DFT results

Calculations on Pd2As (Cmc2_1) (+1.5% (001) biaxial strain) with r2SCAN yield a density of states N(E) averaged over approximately EF ± 0.4 eV of 0.363 states/eV per atom, a strain energy of 2.819 meV/atom and an average of the two in-plane principal stresses (tension taken as positive) of 1.984 GPa.
Calculations on beta-Cu2HgI4 (I-42m) (+2.4% uniaxial strain along [110], other dimensions held) with PET-MAD-S 1.6+D3(BJ) (machine-learned potential) yield a strain energy of 2.686 meV/atom and a uniaxial tensile stress (negative in compression) of 1.068 GPa.
Calculations on Rb2IrF6 (P-3m1) with r2SCAN yield a mean atomic volume of 16.3 Å^3/atom. When it is measured, the volume is 16.45 Å³/atom (296 K, diffraction).
With HSE06, we obtain for PbBi2Te4 (I-4m2) (at 6 GPa) a theoretical E_gap of 0.00 eV. In the lab, PbBi2Te4 (R-3m) shows a band gap of 0.23 eV (an indirect gap, at 17 K, by angle-resolved photoemission, on a single crystal).